Calculated properties

| Compound | Symmetry | System | Functional | Remark | Result | measured |
|---|---|---|---|---|---|---|
| Ga4AlAs5 | Imm2 | -2.25% uniaxial strain along [100] | PBE+D3 | - | electron effective mass 0.04 m_e | - |
| AgHgAsS3 | Cc | -1.6% biaxial strain in the (010) plane | DFT (r2SCAN) | - | energy relative to the unstrained cell 2.388 meV/atom; mean in-plane stress, positive in tension -1.018 GPa | - |
| Sb2TiScO6 | Pmm2 | - | PET-OMat-S (machine-learned potential) | without LO-TO splitting | highest zone-center phonon 744 cm-1 | - |
| Heusler AlRu2Nb | - | at p = 3 GPa | RPBE | - | volume 14.8 Å³/atom | AlRu2Nb (Fm-3m) at ambient pressure: volume 14.43 Å³/atom (diffraction) |
| Al2GaP2As | P3m1 | -1.5% biaxial strain in the (10-10) plane | GW (G₀W₀@PBE) | - | computed smallest direct gap 2.145 eV | - |
| cubic Ag2O | Pn-3m, #224 | - | PBE+D3 | - | computed band gap 0.00 eV | band gap 1.46 eV (p-type) |
| FeZnPBr | Pm | +0.8% biaxial strain in the (100) plane | DFT (PBE) | - | longest distance from P to its first shell of neighbours 2.512 Å; strain normal to the (100) plane -0.823 % | - |
| KTeSeO6 | Imma, #74 | - | DFT (PBE) | - | volume 14.4 Å³/atom | - |
| Gd2Co2NiSi5 | C2/c | - | PBE+U | - | formation energy -0.75 eV/atom | - |
| TaBiO4 | Cmmm, #65 | - | DFT (PBEsol) | - | density 8.908 g/cm³; mean distance to the nearest neighbour 2.040 Å; lattice constant a 7.199 Å; lattice constant b 7.304 Å; lattice constant c 3.218 Å; mean distance from the Ta site to its 6 nearest neighbours 2.013 Å | TaBiO4 (phase not stated): density 9.149 g/cm³ (from XRD lattice parameters) |
| SnBi2MgO6 | Cm, #8 | at p = 2.5 GPa | hybrid DFT (HSE06) | doubtful: the step to a band edge, which was taken from another method's bands, may not hold here | computed band gap 4.11 eV | - |
| wurtzite MgO | - | +3% biaxial strain parallel to (11-20), zero out-of-plane strain | rigid-ion Morse (force field) | - | lowest optical phonon at the zone centre (negative if imaginary) 154.6 cm⁻¹ | - |
| Sr3ZrHf2O9 | P4/mmm | +1.5% biaxial strain in the (001) plane | DFT (PBEsol) | - | volume 14.3 Å³/atom | - |
| InLiTe2 | R3m, #160 | +1% (0001) biaxial strain | optB88-vdW | - | computed band gap 0.00 eV | unstrained InLiTe2 (chalcopyrite, I-42d): band gap 1.46 eV |
| Hf2SnSiO8 | Pmmn, #59 | - | SevenNet-l3i5 (machine-learned potential) | - | bulk modulus 211 GPa | - |
| GeSc4Te7 | P-3m1 | - | vdW-DF | - | formation energy -1.08 eV/atom | - |
| η-Hf3N2 | R-3m, #166 | uniaxial strain ∥ [0001]: +2% | DFT (PBE) | - | volume 14.1 Å³/atom | - |
| ZnCd6S7 | I-4m2, #119 | -3% (110) biaxial strain | DFT (PBE) | - | hole mass (harmonic mean over directions) 0.328 m_e | - |
| Si2GeSn | P3m1, #156 | -4.5% (0001) biaxial strain | GFN1-xTB (tight binding) | - | energy relative to the unstrained cell 28.76 meV/atom; mean in-plane stress, positive in tension -4.205 GPa | - |
| IrMnTi2 | P4/mmm, #123 | - | DFT (PBE) | - | elastic constant C44 79.49 GPa; Poisson's ratio (Hill average) 0.295; longitudinal speed of sound in a polycrystal 5.837 km/s; transverse speed of sound in a polycrystal 3.149 km/s; elastic Debye temperature 433.7 K | - |
| Ba2TiPbO6 | P4/mmm | at 15 GPa | SevenNet-l3i5 (machine-learned potential) | - | volume 13.3 Å³/atom | - |
| RbSbF6 | R-3, #148 | - | SevenNet-l3i5 (machine-learned potential) | - | lowest optical phonon at the zone centre (negative if imaginary) 48.34 cm⁻¹ | - |
| GePtS2Se2 | P2/m | on the lattice of HfPtS2Se2 | DFT-LDA | - | computed band gap 0.45 eV | - |
| SnCu2Ag | Pmm2, #25 | uniaxially strained by -2.25% along [001], zero transverse strain | DFT (PBEsol) | doubtful | density of states within about 0.2 eV of the Fermi level 0.272 states/eV per atom | - |